DFT results

| formula | symmetry | case | method | remark | result | experiment |
|---|---|---|---|---|---|---|
| La9Ta2PoO21 | C2/m | - | r2SCANh | - | magnetic moment 0.00 μB per atom | - |
| BaW2O6(111) surface | C2/m | - | r2SCAN+U | - | surface energy 0.53 J/m² | - |
| RbGaH3 | P2_1/c | neutral v_Ga, Ga-rich | r2SCAN | - | formation energy 1.81 eV | - |
| Ba2MnO3(011) surface | Pnma | - | RPBE | - | adsorption energy of H by RPBE -0.02 eV | - |
| TiNbWBi | P4/nmm | - | r2SCAN | - | volume 20.5 Å³ per atom | - |
| corundum-type Mg4Nb2O9 | - | - | r2SCAN+rVV10 | - | calculated band gap 4.15 eV | - |
| In2AlN3 | Cmc2_1 | - | G0W0 from r2SCAN (with r2SCAN's spin-orbit coupling added) | - | calculated least direct gap by G0W0 with spin-orbit coupling 2.24 eV; calculated excess of the least direct gap over the band gap by G0W0 with spin-orbit coupling 0.00 eV | - |
| Ho2ZrRu2Si3 | Cmcm | - | r2SCAN | - | density 8.09 g/cm³; energy above competing phases 38 meV/atom; states at Fermi level 0.51 per eV per atom | - |
| TaW2Co2NiB3(001) surface | Pnma | no spin | r2SCAN | - | work function 4.64 eV | - |
| RbHf5N6 | P-6m2 | - | r2SCAN | - | magnetic moment 0.00 μB per atom | - |
| NaLiRh5Au5In20(100) surface | Cm | - | RPBE | - | adsorption energy of O by RPBE 0.25 eV; adsorption energy of CO by RPBE -1.33 eV; adsorption energy of O less that of CO by RPBE 1.57 eV | - |
| Mg2Be3(PO4)3(OH)·6H2O(10-10) surface | P6_3 | - | r2SCAN | - | surface energy 0.58 J/m² | - |
| Hg3Bi | P4/mmm | - | r2SCAN | - | calculated band gap 0.00 eV | - |
| zinc germanium nitride | C222 | - | the study of doping limits (r2SCAN, against HSE06's band edges) | - | p-type doping limit above the valence-band top 1.18 eV; n-type doping limit below the conduction-band bottom -0.16 eV | - |
| Sr2HfO4 | Pbam | ion: Cu, by: interstitial, directions: 1 | HSE06 (on a learned potential's structures, which DFT didn't relax again where its forces were small, with any size correction from that potential's own relaxations, and in HSE06's lattice) | here with no correction for the supercell's size | migration barrier for interstitial Cu along the easiest path, by HSE06 0.87 eV | - |
| pyrochlore Y2Ti2O7 | Fd-3m | - | r2SCAN | - | volume 11.7 Å³ per atom | volume 11.70 Å³/atom (293 K, diffraction) |